Compound, Space group, System, Theory, Remark, Result, experimental value
ordered In0.5Ga0.5N, P3m1, "neutral V_{In} center (site 1 of 3), 36 atoms per supercell, pure elements as reference", PET-OMat-S (machine-learned potential), -, formation energy E_f 5.6 eV, -
BaSi2, P4332, -, GGA-PBE, -, Hill-averaged shear modulus G_H 33.42 GPa; VRH Young's modulus 82.74 GPa; elastic tensor component C11 83.74 GPa; elastic tensor component C12 37.04 GPa; elastic tensor component C44 42.50 GPa; Voigt-Reuss-Hill Poisson ratio ν_VRH 0.238, -
Zr2S2SeTe, Pm, "ultrathin sheet, 2-layer slab", GGA-PBE, -, theoretical VBM–CBM gap 0.0 eV, -
HfTiO4, P21, "(100) surface, 4.9 Å film", GGA-PBEsol, -, surface formation energy 1.3 J/m2, -
HfZr2Ni3Al3, Amm2, -, SevenNet-l3i5 (machine-learned potential), -, cell volume per atom 16 A^3/atom, -
HgTaO3, Pm-3m, -, vdW-DF2, doubtful, average DOS within approximately ±0.4 eV of the Fermi level 0.330 states/eV per atom, -
ordered W0.5Mo0.5, -, "(010)-cut slab, parent-cubic {110} orientation, thickness of about 9 Å, with replacement of the outermost molybdenum by ruthenium", GGA-PBE, -, average DOS within approximately ±0.2 eV of the Fermi level 1.148 states/eV per atom, -
ordered MoS1.5Se0.5, Pmm2, "Te_{Se} center, 1 out of 4", GFN1-xTB (tight binding), doubtful: it relaxed to a cell whose proportions differ from the given one's by over 8%, theoretical widest DOS gap near the Fermi level E_F 0.727 eV; theoretical HOMO-LUMO gap 0.727 eV, "MoS1.5Se0.5 (alloy, P63/mmc): optical gap = 1.79 eV (1 layer, photoluminescence)"
ordered Ta0.5Nb0.5Tc, Fm-3m, -, SevenNet-0 (machine-learned potential), -, cell volume per atom 16 A^3/atom, -
barium titanate, Pm-3m, -, DFT-LDA, -, maximum phonon frequency at Γ (simulation cell) 771.6 cm-1, -
Ta8C5, R-3m, -, MACE-MPA-0 (machine-learned potential), -, elastic tensor component C44 71.25 GPa; maximum phonon frequency at Γ (simulation cell) 676.8 cm-1, -
PtPdSi2(010) surface, Pmc21, t_film = 12.0 Å, r²SCAN, doubtful: it includes the strain energy of another functional's geometry, surface formation energy 2.1 J/m2, -